First-principles data

Li2TaNbO6 in R-3, rhombohedral, [1-100] axis strained uniaxially by +1.6%; HSE06@PBE; computed VBM–CBM gap 4.7 eV
Ba2ZrSnO6 in Fm-3m, cubic; WC; computed smallest valence-to-conduction band gap at the same k-point 3.694 eV; vs measured: BaZr0.5Sn0.5O3 (alloy, Pm-3m): band gap = 4.2 eV (UV-vis diffuse reflectance at room temperature)
Cd5Hg2SeTe6 in Imm2, orthorhombic; r²SCAN; formation energy from the elements -0.5 eV atom⁻¹
wurtzite InSb, +2% equibiaxial strain in (11-20); LDA; energy relative to the unstrained structure 7.150 meV/atom; direction-averaged in-plane stress σip (positive for tension) 1.704 GPa
Cs2PbCdCl6 in P4/mmm, tetragonal, +1% equibiaxial strain in (001); GGA-PBEsol; hole effective mass mh* harmonically averaged over directions 0.258 m0; energy relative to the unstrained structure 1.019 meV/atom; direction-averaged in-plane stress σip (positive for tension) 0.608 GPa
TiMoS4 in P2/m, monoclinic, +3% equibiaxial strain in (001); PBE+D3(BJ); cell volume per atom 19 Å³/atom
D022 NbAl3 in I4/mmm; GGA-PBEsol; bulk elastic modulus 134 GPa
WS2, freestanding sheet, uniaxially strained by +1% along a shortest lattice vector; r²SCAN; ionization potential 5.9 eV
GeHf2N4 in Pm, monoclinic; optB88-vdW; cell volume per atom 15 Å³/atom
GaAl7As4Sb4 in Cm, monoclinic, -1.5% equibiaxial strain in (100); optB88-vdW; hole effective mass mh* harmonically averaged over directions 0.214 m0
WMoS2Se2 in P-6m2, hexagonal, -1% equibiaxial strain in (0001); PET-OMAD-S+D3(BJ) (machine-learned potential); energy relative to the unstrained structure 3.050 meV/atom; direction-averaged in-plane stress σip (positive for tension) -2.875 GPa
Rb2CoP2O7 in Cc, monoclinic; PBE+U; magnetization M 0.0 μ_B/atom
Sr2AgGaO4 in P4/mmm, tetragonal; GGA-PBE; formation energy from the elements -2.0 eV atom⁻¹
Fe2CoNiB2 in Fmm2, orthorhombic; LDA; lattice parameter a 4.094 Å; unit-cell edge length b 6.839 Å; c-axis length 7.053 Å; density ρ 8.441 g/cc; mean nearest-neighbor separation 2.082 Å
SnBi2Te4 in I-4m2; GFN1-xTB (tight binding); cell volume per atom 30 Å³/atom
SrAl2ZrO6 in P4/mmm, tetragonal, under 4 GPa; r²SCAN; change in cell volume -1.775 %
Ir2NiCuAl8 in C222, orthorhombic; MACE-MPA-0 (machine-learned potential); cell volume per atom 15 Å³/atom
Ge5C3 in P-43m, cubic; GFN1-xTB (tight binding) (remark: without LO-TO splitting); highest optical phonon frequency at Γ 509 cm-1
HfZrTi2N4 in Cm, monoclinic, [010] axis strained uniaxially by +1.5%; GGA-PBEsol; maximum first-shell bond length around nitrogen 2.269 Å; average Poisson strain -0.383 %
ε-ZrH2 in I4/mmm, tetragonal; GGA-PBE; density ρ 5.615 g/cc; mean nearest-neighbor separation 2.083 Å; lattice parameter a 3.534 Å; c-axis length 4.415 Å; ⟨d⟩ from the Zr site to its 8 NNs 2.083 Å; vs measured: density = 5.62 g/cm³ (tetragonal, 298 K), a = 3.527, c = 4.476 Å (body-centred tetragonal, X-ray diffraction)
BiAlO3 in R-3c, rhombohedral, under 2.5 GPa; LDA; computed VBM–CBM gap 2.4 eV
HgSc2S4 in P-42m, tetragonal; GGA-PBEsol; computed smallest valence-to-conduction band gap at the same k-point 1.567 eV
TaNbCN in P4/mmm, tetragonal, -2.4% equibiaxial strain in (001); r²SCAN; cell volume per atom 11 Å³/atom
cubic BaZrO3, [111] axis strained uniaxially by +1.2%; PET-MAD-S 1.6 (machine-learned potential) (remark: without LO-TO splitting); highest optical phonon frequency at Γ 484 cm-1; vs measured: unstrained BaZrO3 (cubic perovskite, Pm-3m): highest zone-centre phonon = 516 cm⁻¹ (single crystal, infrared reflectivity with Kramers-Kronig analysis)
orthorhombic tridymite (SiO2) in C2221, orthorhombic, [010] axis strained uniaxially by +4.5%; CHGNet 0.3.0 (machine-learned potential); cell volume per atom 16 Å³/atom; vs measured: unstrained SiO2 (C2221): volume = 15.08 Å³/atom (diffraction)
SnGeInSb3Te8 in Pm, monoclinic; PET-OMat-S (machine-learned potential); formation energy from the elements -0.1 eV atom⁻¹
Ga3AlN4 in P-43m, cubic; MACE-MPA-0 (machine-learned potential); cell volume per atom 11 Å³/atom
TbAs in Fm-3m, cubic; GGA-PBE; computed VBM–CBM gap 0.0 eV
SiGeO4 in Cmmm, orthorhombic; GGA-PBE; formation energy from the elements -2.0 eV atom⁻¹
Na2TaNbO6 in R3, rhombohedral; r²SCAN; computed VBM–CBM gap 3.1 eV
KSn3P3 in Pnma, orthorhombic; GGA-PBE; electron effective mass 0.33 m0
AgCu2Sn in Amm2, orthorhombic, -1.5% equibiaxial strain in (100); PET-MAD-S 1.6 (machine-learned potential); energy relative to the unstrained structure 3.120 meV/atom; direction-averaged in-plane stress σip (positive for tension) -2.111 GPa